Computed values

HSE06 predicts that AgFPbSe (space group P4/nmm) has a computed smallest direct gap of 2.418 eV.
Experimentally, AlAs (F-43m) at ambient pressure has a smallest direct gap of 3.13 eV (Gamma-Gamma). GW (G0W0@PBE) gives B3 AlAs (P = 4.5 GPa) a computed smallest direct gap of 3.443 eV.
PBEsol gives LiMgAuSe2 (space group Pccm) a computed smallest direct gap of 2.359 eV.
When unstrained SiO2 (P42/mnm) is measured, the optical gap is 8.75 eV (single crystal, 290 K, optical absorption threshold). HSE06 gives SiO2 (space group P21/c) (-2.4% biaxial strain in the (001) plane) a computed smallest direct gap of 7.638 eV.
HSE06 gives LaCuTe2 (lanthanum copper telluride) (space group Pmma) a computed smallest direct gap of 1.002 eV.
N12-SX gives As4OS3 (space group P1) ((001) biaxial strain, ε = +3%) a computed smallest direct gap of 1.120 eV.
In experiments on unstrained BeTe (zinc blende, F-43m), the smallest direct gap is 4.1 eV (300 K, optical reflection). PBEsol+SOC gives BeTe (beryllium telluride) (space group F-43m) (+2.25% [110]/[001] shear strain) a computed smallest direct gap of 3.038 eV.
HISS+SOC gives NaInI4 (space group I-4) a computed smallest direct gap of 3.831 eV.
When CdS (wurtzite, P63mc) is measured, the band gap is 2.42 eV (at Γ). HSE06 predicts that CdS (cadmium sulfide) (space group P3_121) (remark: doubtful: the result may owe much to the strain of another method's geometry) has a computed smallest direct gap of 2.063 eV.
LDA gives AsO2SY (space group P3m1) a computed smallest direct gap of 2.552 eV.
TASK predicts that CuOSSc (space group P4/nmm) (P = 5 GPa) has a computed smallest direct gap of 2.705 eV.
r2SCAN gives ScIn3O6 (scandium indium oxide) (space group R3) a computed smallest direct gap of 2.893 eV.